crystal, symmetry, system, theory, remark, result, measured
L12 NbRu3, Pm-3m, "Rh_Nb, 1 out of 8", DFT-r2SCAN, doubtful, substitution energy 1.35 eV, -
(010) Cd5HgO6 surface, C2/m, d_slab = 10.0 Å, DFT-PBEsol, -, work function φ 4.89 eV, -
(100) Mg3S2Se surface, Immm, d_slab = 3.7 Å, MACE-MPA-0 (machine-learned potential), -, surface energy 0.53 J/m2, -
Hf4C3S, P63/mmc, "neutral C_S, 48-atom supercell, elemental reference states", r2SCAN+SOC, doubtful: it includes the strain energy of another functional's geometry, formation energy 2.39 eV, -
V5Pd7, C2/m, "(100) surface, 8.1 Å film", DFT-HSE06, "doubtful: the cells may be in different spin or electronic states, so their differences needn't come from the stated change", electronic DOS in a window of about ±0.2 eV centered on the Fermi energy 0.708 states/eV per atom, -
Zr2IrCo, R-3m, "neutral Co_Zr, 32-atom supercell, elemental reference states", GAM, doubtful: it includes the strain energy of another functional's geometry, formation energy 1.91 eV, -
monazite-type LaAsO4, P21/c, "neutral As vacancy, 24-atom cell, from the pure elements", SevenNet-0 (machine-learned potential), -, formation energy 6.99 eV, -
Mn2CoS5O, Cm, -, r2SCAN+rVV10, -, electronic DOS in a window of about ±0.4 eV centered on the Fermi energy 0.452 states/eV per atom; spin polarization P close to the Fermi level 40.82 %; largest atomic spin magnetic moment 2.991 μ_B; mixing enthalpy with respect to C2/m Mn2CoO6 and C2/m Mn2CoS6 76.73 meV per atom, -
Hf3SnS8, P2/m, -, r2SCAN+D3(BJ), -, calculated minimum direct band gap 1.577 eV, -
ScZrRu2, Fm-3m, "neutral Ru_Sc, 32-atom supercell, elemental reference states", PET-OMAD-S (machine-learned potential), -, formation energy 2.60 eV, -
TiPdIn, P63/mmc, -, r2SCAN+D3(BJ), -, volume per atom 16.9 A^3/atom, -
(110) scandium niobate surface, C2/c, d_slab = 9.0 Å, DFT-PBEsol, -, calculated minimum direct band gap 3.101 eV, "bulk ScNbO4 (monoclinic wolframite-type, P2/c): band gap 4.8 eV (powder, UV-vis diffuse reflectance)"
PbSn3Te4, Cmmm, -, DFT-r2SCAN, -, Hill-averaged shear modulus G_H 29.50 GPa; Young's modulus (Voigt–Reuss–Hill average) 72.19 GPa; Poisson's ratio from the Hill-averaged bulk and shear moduli 0.223; longitudinal acoustic velocity (polycrystalline average) 3.502 km/s; polycrystalline shear wave velocity 2.090 km/s; elastic Debye temperature θ_D 214.7 K, -
Fe3Pt2Ni, C2/m, -, PET-OMat-S (machine-learned potential), -, formation energy per atom -0.13 eV/atom, -
(11-20) SrAgP surface, P63/mmc, d_slab = 8.7 Å, DFT (LDA), -, ionization potential 3.55 eV, -
(110) MnRhNiGa surface, F-43m, d_slab = 4.2 Å, DFT-HSE06, -, electronic DOS in a window of about ±0.2 eV centered on the Fermi energy 0.316 states/eV per atom; spin polarization P close to the Fermi level 12.88 %; largest atomic spin magnetic moment 4.359 μ_B, -
Sr3MgIn2, -, "slab model of the (110) surface, approximately 9 Å thick, with Al on the outermost In sites", DFT-PBEsol, -, calculated electronic band gap 0.00 eV, -
Pt2Si, I4/mmm, "Ga substituting for Pt, 12.5% Ga", r2SCAN+SOC, -, electronic DOS in a window of about ±0.4 eV centered on the Fermi energy 0.356 states/eV per atom, -
MnNiN2, I-42d, -, HSEsol, -, electronic DOS in a window of about ±0.2 eV centered on the Fermi energy 0.613 states/eV per atom, -
TaV5C4, C2/m, -, r2SCAN+SOC, -, calculated electronic band gap 0.00 eV, -
CoCuInBi, Pmc21, -, DFT-PBEsol, -, volume per atom 17.6 A^3/atom, -
(001) scheelite-type praseodymium arsenate surface, -, d_slab = 5.7 Å, DFT-PBEsol, -, total magnetic moment per atom 0.33 μB per atom, -
ZrSnPtS6, P3m1, "Ta_Zr, 1 out of 4", HSE06+D3(BJ), -, calculated max. energy gap near E_F 0.718 eV; calculated HOMO-LUMO gap 0.000 eV, -
CaY2Zn2, P4/mbm, "(101) surface, 11.8 Å film", DFT-HSE06, -, electronic DOS in a window of about ±0.2 eV centered on the Fermi energy 0.848 states/eV per atom, -
Mg4RhPd2Ag, R-3m, "neutral V_Pd, periodic cell with 32 atoms", DFT-HSE06, -, electronic DOS in a window of about ±0.4 eV centered on the Fermi energy 0.328 states/eV per atom, -
VAgAl2, P4/mmm, -, DFT-PBEsol, -, bulk modulus B 130 GPa, -
(11-20) TlCdSbCl6 surface, P312, d_slab = 3.4 Å, DFT-r2SCAN, -, nearest-neighbor distance averaged over all atoms 2.519 Å; film thickness measured between the outermost atomic centers 3.243 Å; shortest interatomic distance d_min 2.433 Å, -
Ga7As6Sb, Cm, "neutral Sb_As (site 5 of 6), periodic cell with 42 atoms", SCAN0, -, calculated max. energy gap near E_F 1.239 eV; calculated HOMO-LUMO gap 1.239 eV, -
L12 Pt3Ag, Pm-3m, "Au_Pt, 1 out of 24", BEEF-vdW, -, electronic DOS in a window of about ±0.4 eV centered on the Fermi energy 0.866 states/eV per atom, -
NbPt6In, P4/mmm, "Sc_Nb, 1 out of 4", PET-OMAD-S (machine-learned potential), -, substitution energy -1.73 eV, -
LaFe, R-3m, -, HISS, -, electronic DOS in a window of about ±0.4 eV centered on the Fermi energy 0.678 states/eV per atom; spin polarization P close to the Fermi level 1.46 %; largest atomic spin magnetic moment 2.887 μ_B, -
YScRuAg, P4mm, -, optB88-vdW, doubtful, mean magnitude of the group velocity on the Fermi surface 4.252 10⁵ m/s, -